1. tetragonal NbMoN in P4/nmm, No. 129, (100) facet, film thickness 6.1 Å: TM work function 3.72 eV
2. Ir3CuAl4 in P4/mmm, neutral Ir vacancy (site 1 of 2), 32-atom cell: HSE density of states N(E) averaged over approximately EF ± 0.4 eV 0.185 states/eV per atom
3. RhNi4CuAl6 in Amm2, neutral Ni vacancy (site 1 of 4), 24-atom cell: HSE density of states N(E) averaged over approximately EF ± 0.4 eV 0.296 states/eV per atom
4. tetragonal SrZn₄Ge₃ in P4/mmm, No. 123: PET-MAD-S 1.6 (machine-learned potential) GH 29.55 GPa, E_Hill 76.45 GPa, second-order elastic constant C11 90.43 GPa, second-order elastic constant C12 50.61 GPa, second-order elastic constant C13 45.64 GPa, second-order elastic constant C33 91.21 GPa
5. orthorhombic Nb₂V₃Ru in Cmmm, No. 65: GGA-PBEsol density of states N(E) averaged over approximately EF ± 0.4 eV 0.957 states/eV per atom, excess enthalpy over a mechanical mixture of Cmmm Nb₅Ru and Cmmm V₅Ru 54.91 meV atom⁻¹
6. Mg2Zr3Pd3 in P63/mcm, neutral Mg-on-Zr antisite, 32-atom cell, from the pure elements: r²SCAN E_f 0.07 eV
7. rhombohedral In₅Al₂N₃As₄ in R3m, No. 160: PET-OMat-S (machine-learned potential) second-order elastic constant C44 27.49 GPa, ν (Hill average) 0.307, HV (empirical estimate) 4.748 GPa
8. cubic FrK₂As in Fm3̄m, No. 225: HSE calculated Eg (direct) 1.152 eV
9. HfPt₃Se₈, two-dimensional (2D) nanosheet: SOGGA E_vac − E_VBM 5.16 eV
10. orthorhombic Hf₅Sb₃ in Fmmm, No. 69, V_Hf× center (11-fold site), supercell of 32 atoms: GGA-PBEsol density of states N(E) averaged over approximately EF ± 0.4 eV 0.561 states/eV per atom
11. CaPtSn in P31m, neutral Pt vacancy (next to 6 Ca and 3 Sn), 27-atom cell, from the pure elements: DFT-LDA (remark: doubtful: it includes the strain energy of another functional's geometry) E_f 1.74 eV
12. Al5P4Sb in Cm, (010) surface, 7.9 Å film: HSE electron affinity χ 4.12 eV
13. orthorhombic MgCdZnSe₃ in Imm2, No. 44: GGA-PBEsol volume per atom 25.5 Å3/atom
14. Nb3GeC in Cmcm: PET-OMat-S (machine-learned potential) volume per atom 15.0 Å3/atom
15. HfPd₂In, (110) slab, about 10 Å thick, with magnesium in place of the outermost indium: GGA-PBEsol mean NN distance 2.699 Å, out-of-plane distance between the outermost atoms 7.093 Å, minimum distance d_min from a substitution site to any atom in the rest of the slab 2.828 Å
16. La4Ir3Cu in Pmm2, neutral La vacancy (next to 4 Cu and 3 Ir), 32-atom cell, from the pure elements: GGA-PBEsol E_f 3.24 eV
17. SrAg2S2 in P-3m1, (0001) surface, 13.8 Å film: HSE calculated bandgap energy 1.85 eV
18. tetragonal LaRu₂GeSi in I4mm, No. 107, Ge_Si× center, supercell of 25 atoms: r2SCAN+SOC density of states N(E) averaged over approximately EF ± 0.4 eV 0.449 states/eV per atom
19. tetragonal Pt₅Zn in P4/mmm, No. 123: GGA-PBEsol calculated bandgap energy 0.00 eV
20. tetragonal ScPt₂Ag in I4/mmm, No. 139, V_Sc× center, 32-atom cell, μi = μi(pure element): r2SCAN+rVV10 E_f 4.66 eV
21. orthorhombic HfZr₂Ti₅N₄ in Pmm2, No. 25, Nb_Ti center (site 4 of 4), 1 out of 15: PET-OMAD-S (machine-learned potential) substitution energy 0.57 eV
22. B1 YN, Cl_N center, 1 out of 16: r²SCAN cell length a 4.931 Å, mean dopant–neighbour distance over the 6 closest atoms 2.647 Å, relative change in mean atomic volume 2.150 %
23. orthorhombic Cs₂Pt₂NiSe₄ in Fmmm, No. 69: r2SCAN+rVV10 volume per atom 27.9 Å3/atom
24. rhombohedral Ta₁₂Cr in R3̄m, No. 166, (101̄1) facet, film thickness 4.6 Å: r²SCAN γ_surf 2.60 J m⁻²
25. tetragonal Ca₄LaSe₅ in I4/mmm, No. 139, (100) facet, film thickness 8.3 Å: r²SCAN γ_surf 0.89 J m⁻²
26. Zr₂C, (001) slab, about 9 Å thick, with hafnium in place of the outermost zirconium: vdW-DF3-opt1 work function 3.87 eV
27. orthorhombic CsCNSe in Pnma, No. 62: SCAN+rVV10 electron band mass 0.55 m_e
28. tetragonal MgCd₅Te₆ in P4̄m2, No. 115, Cl_Te center (site 1 of 3), 1 out of 12: PBEsol+D3(BJ) (remark: doubtful) cell spin magnetic moment 0.035 μB, maximum spin magnetic moment on a single atom 0.002 μB
29. rhombohedral CrCl3 in R-3: r2SCAN+rVV10 volume per atom 22.0 Å3/atom [measured: CrCl3 (P3212): volume = 22.60 Å³/atom (diffraction)]
30. tetragonal CaCu₂AlS₄ in I4̄2m, No. 121, Ge_Al center, 1 out of 4: r²SCAN cell length a 6.301 Å, cell length c 7.631 Å, mean dopant–neighbour distance over the 4 closest atoms 2.226 Å, relative change in mean atomic volume 0.766 %
31. tetragonal La₂Rh₂Pd in P4/mbm, No. 127, (100) facet, film thickness 3.7 Å: r²SCAN work function 2.75 eV
32. trigonal Pt₂AuAg₃ in P3̄m1, No. 164, (0001) facet, film thickness 21.2 Å: GGA-PBEsol (remark: doubtful) density of states N(E) averaged over approximately EF ± 0.2 eV 0.331 states/eV per atom